monoclinic ordered Hf0.5Zr0.5SeTe (P2/m, #10), freestanding sheet, 2-layer slab by rVV10 → density of states within about 0.2 eV of the Fermi energy 0.143 states/eV per atom
ReSTe (R3m), sheet, 2 layers by DFT-PBE → calculated band-gap energy 0.00 eV
Al2Ti (Fm-3m), (111) surface, 14.2 Å film by DFT-PBE (remark: doubtful: the cells may differ in a second way, such as a distortion that only some of them made, so their differences needn't come from the stated change) → E_vac − EF 3.31 eV
tetragonal MgTaNbO6 (100) (P-421m, #113), 9.5 Å thick by BLYP → ionization potential (IP) 7.79 eV
trigonal HfSeS (P3m1, #156), freestanding sheet, 4-layer slab by PET-OMAD-S+D3(BJ) (machine-learned potential) → cleavage energy 0.70 J/m2
Ti2Te2P (R-3m), sheet, 2 layers by DFT (LDA) → E_vac − EF 5.18 eV
ScNbS2Se2 (P3m1), Cl substituting for Se (next to 3 Sc), 25% Cl by PBE+D3(BJ) (remark: doubtful) → density of states within about 0.4 eV of the Fermi energy 0.531 states/eV per atom
NiAs, thin (11-20)-oriented layer, ~7 Å thick by DFT-PBEsol → E_vac − EF 4.99 eV
orthorhombic Zr2NiZnGe2 (Immm, #71) by SevenNet-l3i5 (machine-learned potential) → softest optical mode frequency at q = 0 (negative if unstable) 91.51 1/cm
cubic Na3SbSe4 (001) (I-43m, #217), 11.1 Å thick by DFT-PBEsol → electron affinity (EA) 4.49 eV
monoclinic Fe2CoNi (010) (Cm, #8), 3.8 Å thick by DFT-PBE → density of states within about 0.2 eV of the Fermi energy 1.107 states/eV per atom, electron spin polarization in an energy window around EF -68.51 %, largest local spin magnetic moment μ_spin 2.856 μ_B
orthorhombic ordered BaZr0.5Ti0.5O3 (Amm2, #38), neutral Zr on the Ba site (Zr_Ba), cell size N_atoms = 30 by DFT-PBEsol (remark: doubtful: the moment doesn't fit the electron count, so bands are partly filled on this k-mesh) → total spin moment per cell 0.765 μ_B, largest local spin magnetic moment μ_spin 0.417 μ_B
trigonal Y2CH2 (P-3m1, #164) by DFT-PBEsol → volume per atom 13.5 A^3/atom; vs experimental value: volume = 13.88 Å³/atom (diffraction)
monoclinic ordered Al1.25In0.75NP (Cm, #8) by DFT-PBE → volume per atom 16.9 A^3/atom
monoclinic Ta3CN2 (010) (Cm, #8), 7.4 Å thick by DFT (r2SCAN) → density of states within about 0.2 eV of the Fermi energy 0.463 states/eV per atom
NiSi (Pmmn), (110) surface, 11.0 Å film by DFT-PBEsol → E_vac − EF 4.84 eV; vs experimental value: NiSi (Pnma): work function = 4.84 eV